Compound, Symmetry, System, Theory, Result, experimental value
hafnium nickel phosphide (HfNiP), #187, +2.4% biaxial (0001) strain at constant perpendicular cell length, DFT-r2SCAN, calculated band-gap energy 0.00 eV, -
Al4Sb3P, #215, -, DFT-PBEsol, E_f -0.19 eV atom⁻¹, -
GeAs4STe6, #164, -, BEEF-vdW, hole eff. mass (directional harmonic avg.) 0.338 m0, -
tungsten titanium silicide (WTiSi), #59, -, DFT-PBEsol, "near-Fermi-level density of states (DOS, window half-width ≈ 0.2 eV) 0.542 states/eV per atom; direction-averaged Drude plasma frequency 3.305 eV; ρ × λ (directional average) 16.29 10⁻¹⁶ Ω m²", -
chalcopyrite copper gallium telluride, #122, -, DFT-PBEsol, atomic volume 26.8 Å3/atom, -
calcium magnesium antimonide (CaMg2Sb2), #164, -, MACE-MPA-0 (machine-learned potential), atomic volume 28.9 Å3/atom, volume = 28.51 Å³/atom (diffraction)
chromium copper telluride (CrCu3Te4), #215, -, DFT-r2SCAN, calculated band-gap energy 0.00 eV, -
NaMgAsO4, #82, -, DFT-PBEsol, E_f -1.96 eV atom⁻¹, -